First-principles data

| Crystal | Symmetry | Case | experimental value | Functional | Remark | Result |
|---|---|---|---|---|---|---|
| Ni4AuCuSn2 | R-3m | - | - | GGA-PBE | - | DOS near E_F (about ±0.2 eV) 0.569 states/eV per atom |
| baddeleyite-type NNbO | P21/c | -1.5% biaxial strain in the (001) plane | unstrained NNbO (P21/c): volume 10.65 Å³/atom (diffraction) | MACE-MPA-0 (machine-learned potential) | - | volume 11.0 Å³/atom |
| NiAs-type manganese monoselenide | - | +0.5% uniaxial strain along [1-100] | - | GGA-PBE | - | mean strain normal to the load axis -0.135 % |
| MnCrTi2 | Fm-3m | - | - | DFT-LDA | - | bulk modulus 198 GPa |
| AlCoFe2 | P4/mmm | - | - | MACE-MPA-0 (machine-learned potential) | doubtful: it relaxed to a cell whose proportions differ from the given one's by over 8%; without LO-TO splitting | maximum zone-center phonon frequency (no LO-TO splitting) 293 cm⁻¹ |
| AlCu2Se2 | I4/mmm | on the lattice of Cu2TlSe2 | - | GGA-PBEsol | without LO-TO splitting | maximum zone-center phonon frequency (no LO-TO splitting) 187 cm⁻¹ |
| antiperovskite InLa3N | Pm-3m | - | - | GGA-PBE | - | Poisson's ratio (Hill) 0.236; polycrystalline longitudinal sound velocity 4.284 km/s; shear sound speed (polycrystalline) 2.518 km/s; Debye temperature (elastic) 276.6 K |
| double perovskite AgCs2F6K | - | - | - | GGA-PBEsol | - | DOS near E_F (about ±0.2 eV) 1.029 states/eV per atom |
| famatinite Cu3SbS4 | I-42m | +1.5% biaxial strain in the (001) plane | unstrained Cu3SbS4 (I-42m): volume 19.49 Å³/atom (diffraction) | MACE-MPA-0 (machine-learned potential) | - | volume 20.1 Å³/atom |
| ordered Sc0.5In0.5N | P4/mmm | - | - | GGA-PBEsol | - | hole eff. mass (directional harmonic avg.) 0.508 m0; G_Hill 121.1 GPa; Young's modulus E in the Hill approximation 300.8 GPa; stiffness matrix element C11 383.3 GPa; stiffness matrix element C12 82.34 GPa |
| ε-gallium monoselenide | - | +1.2% uniaxial strain along [11-20] | unstrained GaSe (2H epsilon layered hexagonal, P-6m2): band gap 1.96 eV (300 K, photoconductivity spectroscopy) | GLLB-SC | - | calculated bandgap 1.35 eV |
| zinc monoselenide | - | +3% biaxial strain in the (001) plane | unstrained ZnSe (zinc blende, F-43m): highest zone-centre phonon 205 cm⁻¹ (powder, 300 K, Raman scattering) | GGA-PBEsol | without LO-TO splitting | maximum zone-center phonon frequency (no LO-TO splitting) 203 cm⁻¹ |
| lead monoselenide | - | nanosheet | - | optB88-vdW | - | electron band mass 0.13 m0 |
| vanadium(II) oxide | I4/mmm | +1.8% shear strain between [110] and [001] | - | GGA-PBE | - | mean nearest-neighbour distance 2.136 Å; minimum first-shell coordination distance d_min of V 2.136 Å; maximum distance from V to its first-shell neighbors 2.146 Å |
| Hg4Zn4S5Se3 | Cm | +1% uniaxial strain along [100] | - | WC | - | elastic strain energy 0.353 meV atom⁻¹; uniaxial stress (+ tensile, − compressive) 0.498 GPa |
| Be3ZnO3Se | Pm | +0.75% uniaxial strain along [100] | - | GGA-PBEsol | - | maximum distance from Se to its first-shell neighbors 2.751 Å; mean strain normal to the load axis -0.200 % |
| zinc-blende copper monoiodide | - | -0.75% biaxial strain in the (111) plane | unstrained CuI (F-43m): highest zone-centre phonon 133 cm⁻¹ (single crystal, 80 K, Raman) | GGA-PBEsol | without LO-TO splitting | maximum zone-center phonon frequency (no LO-TO splitting) 149 cm⁻¹ |
| Bi2Br3I3 | - | sheet, +4.8% uniaxial strain in its plane, at right angles to a shortest lattice vector, other dimensions held | - | HSE06@PBE | - | calculated bandgap 3.35 eV |
| LiNbO3 | C2/m | - | LiNbO3 (R3c): volume 10.55 Å³/atom (diffraction) | MACE-MPA-0 (machine-learned potential) | - | volume 12.7 Å³/atom |
| ordered In0.5Ga0.5S | P-6m2 | at 0.5 GPa | - | PBE+D3(BJ) | - | softest optical mode frequency at q = 0 (negative if unstable) 23.44 cm⁻¹ |
| AlLa2LuO6 | C2/m | +0.8% uniaxial strain along [001] | - | r²SCAN | - | maximum distance from O to its first-shell neighbors 2.389 Å; mean strain normal to the load axis -0.256 % |
| orthorhombic iron diselenide | - | -1.5% uniaxial strain along [001] | - | MACE-MPA-0 (machine-learned potential) | - | elastic strain energy 1.319 meV atom⁻¹; uniaxial stress (+ tensile, − compressive) -1.683 GPa |
| BiLi6P | P-6m2 | +0.75% biaxial strain in the (0001) plane | - | GGA-PBE | - | a 4.577 Å; unit-cell edge length c 8.062 Å; crystallographic density D_x 3.197 g cm⁻³; mean nearest-neighbour distance 2.573 Å; minimum first-shell coordination distance d_min of P 2.568 Å; maximum distance from P to its first-shell neighbors 2.918 Å |
| GeMg2O6Sn | R3 | - | - | LAK | doubtful: it includes the strain energy of another functional's geometry | E_form -2.40 eV/atom |